Simulation summary

At the PBEsol+DMFT level, ZrMnIr (space group Imma) (+0.75% biaxial strain in the (001) plane) shows a largest local d moment surviving at long times in the paramagnet of 1.959 μ_B and a highest instantaneous on-site magnetic moment of the d electrons of 2.693 μ_B.

At the r2SCAN meta-GGA level, Cd₄GeTe₅ (space group R3̄m, No. 166) shows an average volume per atom of 27.8 Å3/atom.

At the r2SCAN meta-GGA level, Pt₂NiAgCo₈ (space group P2/m, No. 10) (uniaxial strain ε = +2% along [010]) shows an average volume per atom of 12.3 Å3/atom.

According to DFT-LDA, SrHfSn₂O₆ (space group F4̄3m, No. 216) (remark: doubtful) has an electron effective mass of 0.36 m_0.

At the MACE-MPA-0 (machine-learned potential) level, aluminum niobate (AlNbO₄) (space group P2/c, No. 13) shows a VRH shear modulus G of 75.84 GPa, a modulus of elasticity (Hill average) of 200.6 GPa, a Hill-averaged Poisson ratio of 0.322, a speed of sound (longitudinal, polycrystalline) of 7.718 km s⁻¹, a shear sound speed (polycrystalline) of 3.952 km s⁻¹ and a Debye temperature (elastic) of 602.3 K.

According to MACE-MPA-0 (machine-learned potential), CrFe₅Al₄ (space group P4/mmm, No. 123) has an incompressibility of 141 GPa.

At the r2SCAN meta-GGA level, O3-lithium chromium oxide (remark: not the ground state) shows an electron effective mass of 1.18 m_0.

At the PET-OMAD-S+D3(BJ) (machine-learned potential) level, LiAlC₄N₄ (space group P4̄3m, No. 215) shows a wavenumber of the lowest-lying optical phonon at the Brillouin zone centre (negative if imaginary) of 71.14 cm-1.

According to HSE06 hybrid DFT, B-tantalum pentoxide ((001) plane strained biaxially by +0.5%) has a calculated minimum direct band gap of 4.806 eV, a ΔE vs. the undeformed cell of 0.442 meV per atom and an average in-plane stress (tensile positive) of 1.464 GPa. In experiments on unstrained Ta2O5 (Amm2), the band gap is 4.0 eV (powder, diffuse reflectance).

According to r2SCAN meta-GGA, K₂LaYO₄ (space group P2/m, No. 10) (remark: doubtful) has an electron effective mass of 0.75 m_0.

At the PET-OMAD-S (machine-learned potential) level, K₄Au₂PBi (space group Amm2, No. 38) (uniaxial strain ε = -2% along [100]) shows an average volume per atom of 31.0 Å3/atom.

At the r2SCAN meta-GGA level, Ba₂Pd₂SeS₃ (space group P1̄, No. 2) shows a ΔH_f of -1.43 eV/atom.

At the PBE0 level, Rb₂GeBr₄ (space group I4/mmm, No. 139) shows an average volume per atom of 37.5 Å3/atom.

At the DFT (PBEsol) level, CuFeCl₃Br (space group P1, No. 1) shows a calculated band gap E_g of 0.61 eV.

According to DFT (PBEsol), CrWN₂ (space group Cm, No. 8) ((001) plane strained biaxially by -2.25%) has an average volume per atom of 9.0 Å3/atom.

According to r2SCAN meta-GGA, In4SbAs3Ge4S4 (space group R3m) has a ΔH_f of -0.20 eV/atom.